Computed values

FeCo3 (space group P4/mmm) was studied in PBEsol (remark: not the ground state), where its atomic volume equals 10 A^3/atom.
Within rev-vdW-DF2, Zr₃S₃Se₂Te (space group P3m1) (+1.6% (0001) biaxial strain) is found to have an atomic volume of 25 A^3/atom.
Within PBEsol, Mg₂PbZnTe₄ (space group Pm) (+1.5% uniaxial deformation along [100]) is found to have an atomic volume of 33 A^3/atom.
Within GFN1-xTB (tight binding), Ga₅N₄P (space group R3m) is found to have an atomic volume of 15 A^3/atom.
Within PET-OMAD-S (machine-learned potential), Cd₃S₂Se (space group C2/c) is found to have an atomic volume of 21 A^3/atom.
Within PET-MAD-S 1.6+D3(BJ) (machine-learned potential), tetrabromosilane (space group I4̄3m) is found to have an atomic volume of 38 A^3/atom. In the lab, SiBr4 (P21/c) shows a volume of 33.91 Å³/atom (147 K, diffraction).
MgRhF₆ (space group P3) was studied in SevenNet-0 (machine-learned potential), where its atomic volume equals 14 A^3/atom.
Within PBEsol, V2FeCo3 (space group C2) (+1.5% biaxial strain in the (001) plane) is found to have an atomic volume of 11 A^3/atom.
Within PBEsol, AuGaS₂ (space group I4̄2d) (remark: doubtful: two programs disagree under PBEsol) is found to have an atomic volume of 21 A^3/atom.
Within PBEsol, Sc4Ni3In (space group R-3m) is found to have an atomic volume of 17 A^3/atom.
D019 WCo₃ (+2.4% (0001) biaxial strain) was studied in HSEsol (remark: doubtful), where its atomic volume equals 12 A^3/atom. As measured, unstrained WCo3 (P63/mmc) has a volume of 11.69 Å³/atom (diffraction).
Within r2SCAN+D3(BJ)-ATM, C₄H₁₂F₄O₂S₂Sn₂ (space group P1̄) (P = 3 GPa) is found to have an atomic volume of 10 A^3/atom. When C4H12F4O2S2Sn2 (P-1) at ambient pressure is measured, the volume is 11.90 Å³/atom (100 K, diffraction).
Within PBEsol, MgAl₂P₂ (space group P6₃/mmc) is found to have an atomic volume of 19 A^3/atom.
Sn2Si4C3Ge3 (space group Pmm2) (+1% biaxial strain in the (010) plane) was studied in r2SCAN, where its atomic volume equals 17 A^3/atom.
Within GFN1-xTB (tight binding), GaB₃N₄ (space group Imm2) (P = 8 GPa) is found to have an atomic volume of 9 A^3/atom.
MoCo₂Cu (space group I4/mmm) was studied in PBEsol, where its atomic volume equals 11 A^3/atom.
Ba₄Zn₆TlGaSn₈ (space group I4̄2m) was studied in PBEsol, where its atomic volume equals 26 A^3/atom.
NaFeP (space group P4/nmm) (P = 3 GPa) was studied in vdW-DF-cx, where its atomic volume equals 15 A^3/atom.
ordered Sc₀.₇₅In₀.₂₅N (space group Pm3̄m) (+1% (001) biaxial strain) was studied in LAK, where its atomic volume equals 12 A^3/atom.
Within r2SCAN, V₇Cu (space group I4/mmm) is found to have an atomic volume of 13 A^3/atom.
Ta₅In₃ (space group Cmmm) was studied in HSE06, where its atomic volume equals 19 A^3/atom.
Within r2SCAN+rVV10, C₅FeO₅ (space group C2/c) (+2% (001) biaxial strain) is found to have an atomic volume of 15 A^3/atom. In the lab, unstrained C5FeO5 (C2/c) shows a volume of 16.01 Å³/atom (diffraction).
Within PBEsol, W₄Ni (space group I4/m) (-3% (001) biaxial strain) is found to have an atomic volume of 15 A^3/atom.
NaSr₃Pd (space group I4mm) was studied in AM05, where its atomic volume equals 42 A^3/atom.